Ga2AlP3 (I-4m2), (001) plane strained biaxially by -0.75% | WC | computed smallest direct gap 1.748 eV
BeHg3S4 (I-42m), (001) plane strained biaxially by +0.5% | GW (G₀W₀@r2SCAN) | computed smallest direct gap 1.312 eV
CsCl2 (C2/m) | DFT-HSE06 | computed smallest direct gap 3.456 eV
8H-ZnS, at 6 GPa | optB86b-vdW | computed smallest direct gap 2.405 eV [measured: ZnS (8H, P63mc) at ambient pressure: band gap 3.83 eV]
MgHgS2 (Pmn2_1), fixed MgHgSe2 cell | HISS | computed smallest direct gap 3.035 eV
Sn2As2STe4 (P-3m1), fixed Sn2Sb2STe4 cell | DFT-HSE06 | computed smallest direct gap 0.671 eV
HfTi2S6 (P-31m), (0001)-plane biaxial strain: -1.5%, cell clamped out of plane | HSE06+D3(BJ) | computed smallest direct gap 1.484 eV | energy relative to the unstrained cell 5.469 meV/atom | mean in-plane stress, positive in tension -3.170 GPa
FeSi-type RuSi, -3% [001] uniaxial strain | WC (remark: doubtful: the gap is so narrow that the bands may be crossed or inverted) | computed smallest direct gap 0.296 eV [measured: unstrained RuSi (P213): band gap 0.26 eV (electrical transport)]
TiSiO4 (Pnc2) | DD-PBE0 | computed smallest direct gap 4.630 eV
BaPb3S4 (Cmmm), uniaxial [010] strain of +1.6%, laterally clamped | DFT-HSE06 | computed smallest direct gap 1.431 eV
wurtzite MgSe, (0001)-plane biaxial strain: +2%, cell clamped out of plane | GW (G₀W₀@r2SCAN) | computed smallest direct gap 4.222 eV [measured: unstrained MgSe (zinc blende, F-43m): band gap 4.05 eV (300 K)]
In2Al3As2Sb3 (R3m), -4.5% biaxial strain in the (0001) plane, other dimensions held | evGW@r2SCAN | computed smallest direct gap 1.588 eV